Computed values

## SnNbS4 in P2/m, 2D form, 2 layers
rev-vdW-DF2 results
cleavage energy: 0.4 J/m²

## MnBr2, Li substituting for Mn in a sheet, 8.33% Li
PBE results
height between the outermost atoms: 3.054 Å
mean distance from the doped site to its 6 nearest neighbours: 2.751 Å
change in area per atom: -0.938 %

## SnGeSeTe in Pmc21
rev-vdW-DF2 results
lattice constant a: 4.143 Å
lattice constant b: 4.732 Å
lattice constant c: 11.47 Å
density: 5.878 g/cm³
mean distance to the nearest neighbour: 2.728 Å
mean spacing of the layers: 5.734 Å

## Si3C5 in P-43m, germanium substitutional on carbon (next to 1 C), 1 in 40
HSE06@PBE results
computed widest gap near the Fermi level: 1.562 eV
computed gap between filled and empty levels: 1.562 eV

## ordered In0.5Ga0.5Te in R-3m, (11-20) surface, 4.2 Å film
PBE results
electron affinity: 4.6 eV

## half-Heusler SnInLi, lead substitutional on indium, 1 in 8
LAK results
remark: doubtful: it includes the strain energy of another functional's geometry
substitution energy: 0.8 eV

## YTe3 in Cmcm, sheet, 1 layer
PBE+D3(BJ) results
work function: 4.7 eV

## WMoS2Te2 in P-6m2, neutral W vacancy, 24-atom cell, from the pure elements
r²SCAN+rVV10 results
remark: doubtful: it includes the strain energy of another functional's geometry
formation energy: 5.6 eV

## Mo2MnMgN4 in P-3m1, (11-20) surface, 4.3 Å film
PBEsol results
surface energy: 3.0 J/m²

## trigonal NbLiO3, (11-20) surface, 10.4 Å film
HSE06@PBE results
computed band gap: 5.0 eV
observed: bulk NbLiO3 (R3c): optical gap 3.81 eV (optical absorption)

## SnGeS2Se2 in Pm, 2D form, 2 layers
vdW-DF-cx results
remark: doubtful
electron affinity: 5.6 eV

## PtIrGeSi in P21/m, (0 1 0) surface, 3.6 Å film
PBEsol results
surface energy: 1.4 J/m²

## Ga3Lu, thin (111)-oriented layer, about 10 Å thick
PBE results
work function: 4.0 eV

## NbTi3Si4 in Pmmm, neutral Si-on-Ti antisite (site 1 of 3), 32-atom cell, from the pure elements
PBE results
remark: doubtful: it includes the strain energy of another functional's geometry
formation energy: 1.4 eV

## Y2CO in R-3m
MACE-MPA-0 (machine-learned potential) results
volume: 16 Å³ per atom

## Al4CuRu in I422, (1 0 0) surface, 12.0 Å film
LDA results
work function: 4.3 eV